{"formula": "dhcp copper (101̄0) surface", "case": "6.7 Å slab", "xc": "DFT (LDA)", "calculated band gap [eV]": 0.00, "measured": "bulk Cu (phase not stated): band gap = 0 eV (a metal, no gap)"}
{"formula": "wurtzite aluminum arsenide (112̄0) surface", "case": "10.0 Å slab", "xc": "DFT-HSE06", "calculated band gap [eV]": 2.22, "measured": "bulk AlAs (F-43m): band gap = 2.16 eV (298 K)"}
{"formula": "GaAlPSb", "case": "thin film exposing the (112̄0) face, ~8 Å thick, indexed on the ordered crystal's axes", "xc": "DFT-PBE", "calculated band gap [eV]": 1.18}
{"formula": "Ga3P2Sb", "sg": "P3m1", "case": "(11-20) surface, 6.0 Å film", "xc": "DFT (LDA)", "remark": "doubtful: the gap is so narrow that the bands may be crossed or inverted", "calculated band gap [eV]": 0.14, "measured": "Ga3P2Sb (alloy, F-43m): band gap = 1.65 eV (film)"}
{"formula": "YAl5N6", "sg": "C2/m", "xc": "DFT (LDA)", "calculated band gap [eV]": 1.85}
{"formula": "In₂GaAl₃P₆", "sg": "Cm", "xc": "HSE06@PBE", "calculated band gap [eV]": 2.15}
{"formula": "Th₂AsPTe₂", "sg": "P4̄m2", "xc": "DFT (LDA)", "calculated band gap [eV]": 0.00}
{"formula": "Hf₂SiGeO₈", "sg": "Cm", "xc": "PBE0@PBE", "calculated band gap [eV]": 6.81}
{"formula": "In5As3Sb2", "sg": "R3m", "case": "(11-20) surface, 6.6 Å film", "xc": "PBE+D3(BJ)", "calculated band gap [eV]": 0.30, "measured": "InAs0.6Sb0.4 (random alloy without CuPt ordering, F-43m): band gap = 0.12 eV (film, 13 K, photoluminescence)"}
{"formula": "Ga₄AlP₅ (112̄0) surface", "sg": "R3m", "case": "3.9 Å slab", "xc": "DFT-PBEsol", "calculated band gap [eV]": 1.84}
{"formula": "scheelite-type yttrium orthovanadate", "sg": "I4₁/a", "xc": "DFT-PBE", "calculated band gap [eV]": 2.72, "measured": "YVO4 (I41/amd): optical gap = 4.0 eV (absorption edge, approximate)"}
{"formula": "gamma-InSe", "sg": "R3m", "case": "sheet, 2 layers", "xc": "PBE0@PBE", "calculated band gap [eV]": 2.24, "measured": "InSe (gamma, layered, R3m): optical gap = 1.48 eV (few layers, 5 layers, 300 K, photoluminescence)"}
{"formula": "HfOS", "sg": "P213", "case": "(001) surface, 5.6 Å film", "xc": "PBE0@PBE", "calculated band gap [eV]": 4.46}
{"formula": "Hf₃C₂N", "sg": "I4/mmm", "xc": "AM05", "calculated band gap [eV]": 0.00}
{"formula": "ilmenite-type LN", "xc": "DFT-HSE06", "calculated band gap [eV]": 5.52, "measured": "LiNbO3 (R3c): optical gap = 3.78 eV"}
{"formula": "Ta2O5", "sg": "Pbam", "xc": "DFT-r2SCAN", "calculated band gap [eV]": 3.47, "measured": "Ta2O5 (phase not stated): band gap = 4.0 eV"}